We ran DFT (r2SCAN) on the lithium indium titanium sulfide LiInTiS4 (Imma, no. 74) (remark: without LO-TO splitting) and found that its highest zone-center phonon is 376 cm-1.
We ran r2SCAN+rVV10 on the calcium cadmium phosphide CaCd2P2 (P-3m1, no. 164) (remark: without LO-TO splitting) and found that its highest zone-center phonon is 261 cm-1.
When ordered K0.5Na0.5Cl (P4/mmm, no. 123) is calculated with r2SCAN+rVV10 (remark: without LO-TO splitting), the highest zone-center phonon is 220 cm-1.
When MgS (P3m1) is calculated with DFT (r2SCAN) (remark: without LO-TO splitting), the highest zone-center phonon is 422 cm-1. As measured, MgS (Fm-3m) has a highest zone-centre phonon of 240 cm⁻¹ (infrared spectroscopy).
We ran DFT (r2SCAN) on cinnabar-type HgTe (remark: without LO-TO splitting) and found that its highest zone-center phonon is 177 cm-1. In the lab, HgTe (zinc blende, F-43m) shows a highest zone-centre phonon of 116 cm⁻¹ (film, 1.5 K, resonant Raman scattering).
When ordered K0.5Na0.5TaO3 (R3m, no. 160) is calculated with DFT (r2SCAN) (remark: without LO-TO splitting), the highest zone-center phonon is 957 cm-1.
We ran DFT (r2SCAN) on the strontium lanthanum titanium oxide SrLa4Ti4O15 (P321, no. 150) (remark: without LO-TO splitting) and found that its highest zone-center phonon is 794 cm-1.
We ran DFT (r2SCAN) on the sodium copper telluride NaCuTe (P4/nmm, no. 129) (remark: without LO-TO splitting) and found that its highest zone-center phonon is 166 cm-1.